Within optPBE-vdW, ZrRu (Cmcm) is found to have a volume of 18.0 Å³ per atom. In the lab, ZrRu (Pm-3m) shows a volume of 17.16 Å³/atom (diffraction).
Sr2Pd2Ga intermetallic (C2/c, #15) was studied in r2SCAN, where its volume equals 24.0 Å³ per atom.
Within PBEsol, Nb3Cd2 (Fmmm) is found to have a volume of 18.7 Å³ per atom.
ordered ZrTe0.5Se0.5 (Pmc21, #26) was studied in r2SCAN, where its volume equals 22.9 Å³ per atom.
Within LDA, ZrSnS2Se2 (C2/m) is found to have a volume of 23.5 Å³ per atom.
Within PET-OMat-S (machine-learned potential), FeGaGe (Fddd) is found to have a volume of 14.5 Å³ per atom.
Within r2SCAN, CaKBrI2 (P21/m, #11) is found to have a volume of 41.9 Å³ per atom.
scheelite-type BiLiF4 was studied in HSE06, where its volume equals 13.1 Å³ per atom. Experimentally, BiLiF4 (I41/a) has a volume of 13.25 Å³/atom (diffraction).
Ag2Se (Pnma) was studied in r²SCAN+D3(BJ)-ATM, where its volume equals 20.1 Å³ per atom. In the lab, Ag2Se (P212121) shows a volume of 19.86 Å³/atom (290 K, diffraction).
the barium copper oxide BaCuO4 (P-1, #2) was studied in r2SCAN, where its volume equals 14.3 Å³ per atom.
Within r2SCAN, VMoNi12In2 intermetallic (I4/mmm, #139) is found to have a volume of 11.9 Å³ per atom.
AgCuAu2Sn2 intermetallic (Cmme, #67) was studied in r2SCAN, where its volume equals 19.3 Å³ per atom.